First-principles data

Task: estimate the r2SCANh result for LiHCl2 (Pmn21).
Answer: theoretical smallest direct band-gap energy E_g,dir 7.52 eV and density 1.91 g/cc

Task: estimate the rev-vdW-DF2 result for antimony(III) fluoride (Ama2).
Answer: theoretical E_g 4.5 eV
In experiments on it, the optical gap is 4.3 eV (UV-vis-NIR absorption edge).